Calculations on a neutral Zr-site vacancy (11-fold site) in Zr2Ni3Sn2 (R3m) (28-atom host supercell, chemical potentials taken from the elemental phases) with GGA-PBEsol yield a defect formation enthalpy ΔHf of 2.83 eV. Calculations on CuNbO3 (P-1) with HSE yield a calculated maximum gap around the Fermi energy of 2.398 eV and a calculated energy gap between occupied and unoccupied states of 2.398 eV. When CuNbO3 (C2/m) is measured, the band gap is 1.89 eV (powder, diffuse reflectance). Calculations on Cl substituting for Br in FrMnBr3 (P63/mmc) (1 in 18) with MS0 (remark: not the ground state; doubtful: it includes the strain energy of another functional's geometry) yield a substitutional energy of -0.36 eV. Calculations on the (100) surface of SrGaN (P4/nmm) (9.4 Å film) with mBEEF yield an E_vac − EF of 2.98 eV. With rMS-RPBEl, we obtain for an In substitutional on vanadium in 1T-vanadium diselenide (on 1 of 9 sublattice sites) a density of states within about 0.4 eV of the Fermi energy of 0.494 states/eV per atom and a spin polarisation of the electronic states near the Fermi level of 49.09 %. With N12, we obtain for the HfNbNiSi2(010) surface (C2/m) (slab thickness = 5.7 Å) a density of states within about 0.2 eV of the Fermi energy of 0.883 states/eV per atom. With r²SCAN, we obtain for I substituting for Se (site 4 of 4) in a sheet of Ge6SnSe8 (1 in 16) an E_vac − EF of 4.78 eV. With PET-OMat-S (machine-learned potential), we obtain for ordered ZrI2.5Br0.5 (Amm2) (remark: doubtful: it includes the strain energy of another functional's geometry) an E_form of -1.19 eV/atom. Calculations on the (001) surface of TiCu4 (Pnma) (19.2 Å film) with vdW-DF-cx (remark: doubtful: it includes the strain energy of another functional's geometry) yield a surface energy σ of 2.54 J/m². With r2SCAN+rVV10, we obtain for the CoAl6Ge2(10-10) surface (P-62m) (slab thickness = 5.7 Å) a density of states within about 0.2 eV of the Fermi energy of 0.408 states/eV per atom. Calculations on a neutral Mg-site vacancy in MgScIr4Ga2 (P4/mmm) (32-atom host supercell) with r2SCAN+SOC yield a density of states within about 0.4 eV of the Fermi energy of 0.316 states/eV per atom. With GGA-PBEsol, we obtain for Sn2SbTeSe3 (C2) a density of states within about 0.4 eV of the Fermi energy of 0.333 states/eV per atom and a ΔH_mix relative to Sn2SbSe4 (Fdd2) and Sn2SbTe4 (Fdd2) of 0.707 meV per atom. With r²SCAN, we obtain for YAg5 (F-43m) a density of states within about 0.4 eV of the Fermi energy of 0.479 states/eV per atom. With GGA-PBEsol, we obtain for a neutral O-site vacancy (site 2 of 5) in BaUSi2O8 (Cmcm) (24-atom host supercell) an average nearest-neighbor outward relaxation at the defect site of 0.084 Å and a largest atomic shift in the host crystal of 0.242 Å. Calculations on Mo substituting for Pd in PdIn (Pm-3m) (1 in 16) with HSE yield a substitutional energy of 2.53 eV. Calculations on a neutral P-on-Pd antisite defect in ZrPd2P2 (P-3m1) (30-atom host supercell, chemical potentials taken from the elemental phases) with GGA-PBEsol yield a defect formation enthalpy ΔHf of 1.80 eV.